Simulation summary

Mo1 S1 Se1 (space group Pm, #6), 2D sheet, 2L | LAK (remark: doubtful) | EA 4.36 eV
Bi2O2Se (space group I4/mmm), neutral O vacancy, 25-atom cell | PBE0@PBE | theoretical largest energy gap near the Fermi level 1.629 eV | theoretical electronic gap between occupied and empty levels 1.629 eV
Ge2SiN4 (space group P21/m), (010) surface, 4.6 Å film | HSE06@PBE | EA 5.25 eV
Cd1 Cl2 (space group P-4m2, #115), 2D sheet, 3L | PBE0@PBE (remark: doubtful: the cell may not be fully relaxed) | theoretical bandgap energy 5.34 eV [expt.: bulk Cd1 Cl2 (R-3m): band gap 6.4 eV (single crystal, near-normal-incidence reflectance)]
Ba1 F6 Ge1 (space group R-3m, #166), Al on the Ge site, +1.6% biaxial strain in the (0001) plane, 1/4 doping | r2SCAN+D3(BJ) | net μ_spin per cell 1 μ_B | maximum site-projected spin moment 0.144 μ_B
Nb1 S1 Se1 (space group P-3m1, #164), 2D sheet, 3L | DFT-LDA | N(E) within ~0.2 eV of E_F 0.887 states/eV per atom
Bi1 Sb1 Te3, neutral Bi-on-Sb antisite defect in a sheet, 20-atom host supercell | DFT (PBEsol) | distance between the outermost atomic planes 7.486 Å | mean outward relaxation of the nearest neighbours around the defect 0.059 Å | max. displacement of host atoms 0.086 Å
C3 Mo2 W1 (space group P-6m2, #187), (11-20) slab, d_slab = 7.2 Å | r2SCAN+SOC (remark: doubtful) | N(E) within ~0.2 eV of E_F 0.354 states/eV per atom
Mg8As4BrCl3 (space group R-3m) | r2SCAN meta-GGA (remark: doubtful: it includes the strain energy of another functional's geometry) | Mg2AsBr–Mg2AsCl mixing energy (R-3m endmembers as reference) 2.181 meV/atom
Ga4 N3 P1 (space group P-43m, #215), neutral N-on-P antisite defect, 64-atom supercell, referenced to the pure elements | DFT-LDA | defect formation energy -1.98 eV
Cd3HgTe4 (space group P-43m), Se substituting for Te, 1 in 16 | DFT (PBEsol) | substitution energy -0.24 eV
In1 Te1 (space group P63/mmc, #194) | PBE+D3(BJ) | mean atomic volume 35.0 Å³/atom [expt.: In1 Te1 (Fm-3m): volume 29.22 Å³/atom (diffraction)]